Simulation summary

- VSb2S6 (space group R3): rev-vdW-DF2 electronic DOS in a window of about ±0.2 eV centered on the Fermi energy 0.388 states/eV per atom
- AlB4Sb5 (space group Imm2): DFT (PBEsol) formation enthalpy 0.4 eV/atom
- Sr2CaO2I2 (space group C2/m): DFT (PBEsol) minimum optical phonon frequency ω_min at the Γ point (imaginary modes negative) 58.74 1/cm, one-third of the trace of the high-frequency dielectric tensor 4.121, orientationally averaged refractive index in the long-wavelength limit 2.030
- Ag2CuAl3 (space group P3m1): PET-MAD-S 1.6 (machine-learned potential) cell volume per atom 16 Å³/atom
- InRhCo2C (space group P4/mmm): SevenNet-0 (machine-learned potential) cell volume per atom 12 Å³/atom
- Fe3Au5 (space group P2/m): DFT (PBEsol) (remark: not the ground state) formation enthalpy 0.3 eV/atom
- ordered Ta0.2Nb0.8Ru (space group P2/m), +1.6% axial strain in the [001] direction: DFT (PBEsol) cell volume per atom 16 Å³/atom
- CrGaF6 (space group P-3): DFT (PBEsol) largest local magnetic moment (spin contribution) 2.722 μ_B, relative energy E_rel (reference: R-3 ordering) -2.945 meV/atom
- alpha-Sb2Te3, shear strain of +1.12% between the [1-100] and [0001] directions: HSE06+D3 nearest-neighbor distance averaged over all atoms 3.013 Å, shortest bond length from Te to its first coordination sphere 2.980 Å, longest Te bond length in the first coordination shell 3.151 Å
- Pb2ZnMoO6 (space group I4/m): OFR2 theoretical bandgap energy 1.7 eV
- MnCu14Ge (space group P4/mmm): r2SCAN meta-GGA polycrystalline shear wave velocity 2.297 km/s, Debye characteristic temperature from elastic data 337.3 K
- C4H4O2 (space group P21): mTASK (remark: doubtful) orientationally averaged effective hole mass (harmonic average) 3.111 mₑ
- Pt5Zn3 (space group Pbam): HSE03 theoretical bandgap energy 0.0 eV
- LiNCO (space group R3m): vdW-DF-cx electron effective mass m* 0.65 mₑ
- YAsO4 (space group P21/c): DFT (PBEsol) bulk modulus B 172 GPa [observed: YAsO4 (zircon, I41/amd): bulk modulus = 142 GPa (powder, 300 K, high-pressure XRD)]
- POCl3 (space group Pmn21): r2SCAN+D3(BJ) median optical transition energy 10.59 eV